Computed values

Lu (lutecium) (P6_3/mmc) | BLYP | G (polycrystalline average) 29.7 GPa | Young's modulus of a randomly oriented polycrystal 73.2 GPa | isotropic Poisson ratio ν 0.230 | elastic stiffness constant C11 85.4 GPa | elastic stiffness constant C12 27.2 GPa | elastic stiffness constant C13 23.2 GPa [observed: shear modulus 27.2 GPa (single crystal, Hill average of measured single-crystal constants), Young's modulus 68.6 GPa, Poisson's ratio 0.261 (hcp, 300 K), C11 86.23 GPa (hcp, single crystal, 300 K), C12 32 GPa (hcp, single crystal, 300 K, adiabatic), C13 28 GPa (single crystal, ultrasonic)]
spinel-type potassium cadmium cyanide | MS2 | G (polycrystalline average) 3.16 GPa | Young's modulus of a randomly oriented polycrystal 8.89 GPa | isotropic Poisson ratio ν 0.409 | elastic stiffness constant C11 21.3 GPa | elastic stiffness constant C12 13.7 GPa | elastic stiffness constant C13 13.7 GPa
filled skutterudite LaFe4Sb12 | PBE+D3 | G (polycrystalline average) 62.2 GPa | Young's modulus of a randomly oriented polycrystal 154 GPa | isotropic Poisson ratio ν 0.237 | elastic stiffness constant C11 215 GPa | elastic stiffness constant C12 38.9 GPa | elastic stiffness constant C13 38.9 GPa [observed: shear modulus 57 GPa (skutterudite, 298 K, 99% dense), Young's modulus 141 GPa (skutterudite, 298 K, 99% dense), Poisson's ratio 0.23 (skutterudite, 298 K, 99% dense)]
AlB2-type hafnium diboride | hybrid DFT (HSE06) | G (polycrystalline average) 263 GPa | Young's modulus of a randomly oriented polycrystal 591 GPa | isotropic Poisson ratio ν 0.123 | elastic stiffness constant C11 639 GPa | elastic stiffness constant C12 62.8 GPa | elastic stiffness constant C13 120 GPa [observed: shear modulus 223 GPa (ceramic), Young's modulus 480 GPa (hexagonal), Poisson's ratio 0.12 (AlB2 type)]
rock-salt baria (Fm-3m) | MS2 | G (polycrystalline average) 37.0 GPa | Young's modulus of a randomly oriented polycrystal 95.4 GPa | isotropic Poisson ratio ν 0.288 | elastic stiffness constant C11 128 GPa | elastic stiffness constant C12 48.2 GPa | elastic stiffness constant C13 48.2 GPa [observed: shear modulus 36.7 GPa, Poisson's ratio 0.297 (rock salt, 298 K, adiabatic, Hill average of single-crystal constants, ultrasonic pulse), C11 125.7 GPa (single crystal, 293 K, ultrasonic), C12 48.1 GPa (single crystal, 293 K, ultrasonic)]
rock-salt ZrN (Fm-3m) | revPBE | G (polycrystalline average) 144 GPa | Young's modulus of a randomly oriented polycrystal 360 GPa | isotropic Poisson ratio ν 0.252 | elastic stiffness constant C11 507 GPa | elastic stiffness constant C12 109 GPa | elastic stiffness constant C13 109 GPa [observed: shear modulus 153 GPa (rock salt, average shear modulus), Young's modulus 510 GPa (fcc), Poisson's ratio 0.25, C11 471 GPa (rock salt), C12 88 GPa (295 K, neutron scattering)]
chalcopyrite zinc tin diphosphide | vdW-DF3-opt2 | G (polycrystalline average) 39.1 GPa | Young's modulus of a randomly oriented polycrystal 98.5 GPa | isotropic Poisson ratio ν 0.260 | elastic stiffness constant C11 102 GPa | elastic stiffness constant C12 51.6 GPa | elastic stiffness constant C13 51.0 GPa
B2 TiNi (Pm-3m) | MS2 | G (polycrystalline average) 42.3 GPa | Young's modulus of a randomly oriented polycrystal 117 GPa | isotropic Poisson ratio ν 0.383 | elastic stiffness constant C11 193 GPa | elastic stiffness constant C12 154 GPa | elastic stiffness constant C13 154 GPa [observed: Young's modulus 83 GPa (austenite), Poisson's ratio 0.33 (austenite), C11 180 GPa (B2), C12 150 GPa (B2); TiNi (phase not stated): shear modulus 27 GPa (parent (austenite) phase)]
Mo (molybdenum) | rev-vdW-DF2 | G (polycrystalline average) 122 GPa | Young's modulus of a randomly oriented polycrystal 318 GPa | isotropic Poisson ratio ν 0.304 | elastic stiffness constant C11 477 GPa | elastic stiffness constant C12 166 GPa | elastic stiffness constant C13 166 GPa [observed: shear modulus 125.6 GPa (bcc, polycrystal, 298 K), Young's modulus 330 GPa (annealed), Poisson's ratio 0.31 (bcc, 298 K), C11 440.8 GPa (single crystal, 298 K, adiabatic), C12 172.4 GPa (bcc, single crystal, 298 K)]
Ge (germanium) | r2SCANh | G (polycrystalline average) 58.1 GPa | Young's modulus of a randomly oriented polycrystal 139 GPa | isotropic Poisson ratio ν 0.192 | elastic stiffness constant C11 132 GPa | elastic stiffness constant C12 46.2 GPa | elastic stiffness constant C13 46.2 GPa [observed: shear modulus 56.4 GPa (treated as isotropic solid), Young's modulus 136 GPa (diamond, isotropic polycrystal average), Poisson's ratio 0.278 (cubic), C11 128.35 GPa (single crystal, 298 K), C12 47.9 GPa (diamond, single crystal)]
CsCl-type TlBr (Pm-3m) | HSEsol | G (polycrystalline average) 10.9 GPa | Young's modulus of a randomly oriented polycrystal 28.7 GPa | isotropic Poisson ratio ν 0.318 | elastic stiffness constant C11 43.6 GPa | elastic stiffness constant C12 17.7 GPa | elastic stiffness constant C13 17.7 GPa [observed: shear modulus 8.7 GPa, Young's modulus 23 GPa, Poisson's ratio 0.33, C11 37.6 GPa (cubic, single crystal, 298 K), C12 14.58 GPa (cubic, single crystal, 298 K)]
rhodochrosite (manganous carbonate) (R-3c) | hybrid DFT (HSE06) | G (polycrystalline average) 46.3 GPa | Young's modulus of a randomly oriented polycrystal 121 GPa | isotropic Poisson ratio ν 0.311 | elastic stiffness constant C11 211 GPa | elastic stiffness constant C12 89.7 GPa | elastic stiffness constant C13 70.0 GPa [observed: C11 224 GPa (Brillouin scattering), C12 93 GPa (Brillouin scattering), C13 76 GPa (Brillouin scattering)]
Be4Si2O7(OH)2 (Cmc21) | HSEsol | G (polycrystalline average) 79.1 GPa | Young's modulus of a randomly oriented polycrystal 174 GPa | isotropic Poisson ratio ν 0.100 | elastic stiffness constant C11 228 GPa | elastic stiffness constant C12 5.0 GPa | elastic stiffness constant C13 23.7 GPa
Li2B4O7 (I41cd) | optB88-vdW | G (polycrystalline average) 44.6 GPa | Young's modulus of a randomly oriented polycrystal 99.0 GPa | isotropic Poisson ratio ν 0.109 | elastic stiffness constant C11 132 GPa | elastic stiffness constant C12 -3.1 GPa | elastic stiffness constant C13 25.6 GPa [observed: C11 135 GPa (single crystal, constant electric field), C12 3.57 GPa (tetragonal (4mm), single crystal), C13 30 GPa (single crystal)]
L12 trinickel aluminide | HSEsol | G (polycrystalline average) 98.3 GPa | Young's modulus of a randomly oriented polycrystal 253 GPa | isotropic Poisson ratio ν 0.287 | elastic stiffness constant C11 266 GPa | elastic stiffness constant C12 165 GPa | elastic stiffness constant C13 165 GPa [observed: shear modulus 77.8 GPa (L1_2), Young's modulus 203.1 GPa (cubic L12, ceramic, 300 K), Poisson's ratio 0.305 (cubic L12, ceramic, 300 K), C11 230 GPa, C12 149 GPa]
KTaO3 (Pm-3m) | vdW-DF2 | G (polycrystalline average) 117 GPa | Young's modulus of a randomly oriented polycrystal 287 GPa | isotropic Poisson ratio ν 0.231 | elastic stiffness constant C11 385 GPa | elastic stiffness constant C12 73.9 GPa | elastic stiffness constant C13 73.9 GPa [observed: shear modulus 124 GPa, Young's modulus 316 GPa, Poisson's ratio 0.27, C11 393.6 GPa, C12 102.7 GPa (cubic perovskite, single crystal, Brillouin scattering)]